Q: What does r²SCAN give for Ge3Zr [Cmcm, #63]?
A: The atomic volume is 18.4 Å3/atom.

Task: estimate the r²SCAN result for Er6Ge2S14Si [P3, #143].
Answer: atomic volume 20.8 Å3/atom

Q: What does r²SCAN give for Ge3Hf2Sc3 [P63/mcm, #193]?
A: The atomic volume is 19.7 Å3/atom.

Q: What does r²SCAN+U give for Mo2O4Zn [P2, #3]?
A: The atomic volume is 12.4 Å3/atom.

Task: estimate the r²SCAN+rVV10 result for MnScCrO8 [Pmmn].
Answer: atomic volume 16.9 Å3/atom

Q: What does r²SCAN give for Ba2O6Os [Fm-3m, #225]?
A: The atomic volume is 15.4 Å3/atom.

Q: What does r²SCAN give for N3O2P2Sc [P21/c, #14]?
A: The atomic volume is 10.6 Å3/atom.

Q: What does r²SCAN give for Hf3O16Si4Sn [P-4m2, #115]?
A: The atomic volume is 10.7 Å3/atom.

Experimentally, In3Ni2 (P-3m1) has a volume of 17.65 Å³/atom (diffraction).
Q: What does r²SCAN give for In3Ni2 [P-3m1, #164]?
A: The atomic volume is 17.6 Å3/atom.

Q: What does r²SCAN+rVV10 give for BiI30IrSb4Sc4 [P1, #1]?
A: The atomic volume is 39.8 Å3/atom.

Q: What does r²SCAN+U give for Li3Mg5Ti14Si2O32 [P1]?
A: The atomic volume is 10.8 Å3/atom.

Q: What does r²SCAN+rVV10 give for Cs3P2Ru4Si2Th [P4/nmm, #129]?
A: The atomic volume is 34.1 Å3/atom.